M08-SO predicts that Sr3Ca3SeTeS4 (P1) (1 + 1 superlattice) has a calculated band gap of 4.69 eV. TPSSh predicts that YSeF (C2/m) has a calculated band gap of 3.20 eV. HSE06@PBE predicts that CsSnI3 (cesium tin iodide) (R3m) (remark: doubtful: the k-mesh, or the interpolation on it, may be too coarse) has a calculated band gap of 0.58 eV. LDA predicts that MgCrN2 (magnesium chromium nitride) (P63/mmc) (remark: doubtful: the gap is so narrow that the bands may be crossed or inverted) has a calculated band gap of 0.06 eV. PBEsol gives Ti2ZnN (titanium zinc nitride) (Cmcm) a calculated band gap of 0.00 eV. Measurements on HgTe (F-43m) find a band gap of 0 eV (a semimetal, at an unstated temperature). SCAN gives wurtzite HgTe (P63mc) a calculated band gap of 0.00 eV. HISS predicts that WPt2Co intermetallic (Ama2) has a calculated band gap of 0.00 eV. PBEsol gives Sc6In2CN (P4/mmm) (SL with (m, n) = (2, 2)) a calculated band gap of 0.00 eV.